{"formula": "rhombohedral CdZn6S7", "sg": "R3m, No. 160", "xc": "GGA-PBEsol", "directionally averaged hole effective mass (harmonic mean) [m_e]": 0.556}
{"formula": "tetragonal KSrBi", "sg": "P4/nmm, No. 129", "xc": "AM05", "remark": "doubtful", "directionally averaged hole effective mass (harmonic mean) [m_e]": 1.211}
{"formula": "trigonal Cd3ZnSeTe3", "sg": "P3m1, No. 156", "xc": "GGA-PBEsol", "directionally averaged hole effective mass (harmonic mean) [m_e]": 0.156, "median photon energy of the optical transitions [eV]": 3.973}
{"formula": "trigonal SrZrTeO6", "sg": "P312, No. 149", "case": "under an applied pressure of 3 GPa", "xc": "TPSS", "directionally averaged hole effective mass (harmonic mean) [m_e]": 5.877, "median photon energy of the optical transitions [eV]": 8.957}
{"formula": "β-tridymite silica", "xc": "PBEsol+D3", "remark": "doubtful", "directionally averaged hole effective mass (harmonic mean) [m_e]": 1.427}
{"formula": "monoclinic Sr2Ca4SeTe5", "sg": "C2/m, No. 12", "xc": "LDA", "directionally averaged hole effective mass (harmonic mean) [m_e]": 0.329}
{"formula": "tetragonal Tl2VI5Br", "sg": "I4mm, No. 107", "xc": "r²SCAN", "remark": "doubtful: the gap is so narrow that the bands may be inverted", "directionally averaged hole effective mass (harmonic mean) [m_e]": 0.890}
{"formula": "AcCd2BiO6", "sg": "R3", "case": "-2.4% biaxial strain in the (0001) plane", "xc": "GGA-PBEsol", "remark": "doubtful", "directionally averaged hole effective mass (harmonic mean) [m_e]": 2.744}
{"formula": "tetragonal Sr2Ca2Sb2S", "sg": "I4/mmm, No. 139", "xc": "MS-PBEl", "directionally averaged hole effective mass (harmonic mean) [m_e]": 0.389}
{"formula": "orthorhombic cesium lead bromide", "case": "(010) biaxial strain, ε = -1%", "xc": "GGA-PBEsol", "directionally averaged hole effective mass (harmonic mean) [m_e]": 1.341, "strain-induced change in total energy [meV/atom]": 0.591, "average in-plane stress (σxx + σyy)/2 (tensile > 0) [GPa]": -0.236, "measured": "unstrained CsPbBr3 (Pnma): hole mass = 0.26 m_e (angle-resolved photoelectron spectroscopy)"}
{"formula": "monoclinic C12Cl8N4S2", "sg": "C2/m, No. 12", "xc": "HSE06+D3(BJ)", "remark": "doubtful", "directionally averaged hole effective mass (harmonic mean) [m_e]": 4.034}
{"formula": "triclinic Ag2CdZn3Ga2S8", "sg": "P1, No. 1", "case": "under an applied pressure of 4 GPa", "xc": "GGA-PBEsol", "directionally averaged hole effective mass (harmonic mean) [m_e]": 0.448}
{"formula": "rhombohedral Al4As3Sb", "sg": "R3m, No. 160", "xc": "r2SCAN+rVV10", "directionally averaged hole effective mass (harmonic mean) [m_e]": 0.275}
{"formula": "gamma-nickel orthosilicate", "case": "under uniaxial strain of -0.5% in the [111] direction", "xc": "mBJ", "directionally averaged hole effective mass (harmonic mean) [m_e]": 1.608, "maximum atom-resolved spin moment [μB]": 1.781, "measured": "unstrained Ni2SiO4 (Pnma): ordered moment = 2.08 μB (for Ni, 2 K, neutron powder diffraction)"}
{"formula": "HP1-silicon disulfide", "sg": "P21/c, No. 14", "xc": "TASK", "directionally averaged hole effective mass (harmonic mean) [m_e]": 1.959}
{"formula": "CsBe4As3", "sg": "P4/mmm", "xc": "r2SCAN+D4", "directionally averaged hole effective mass (harmonic mean) [m_e]": 0.278}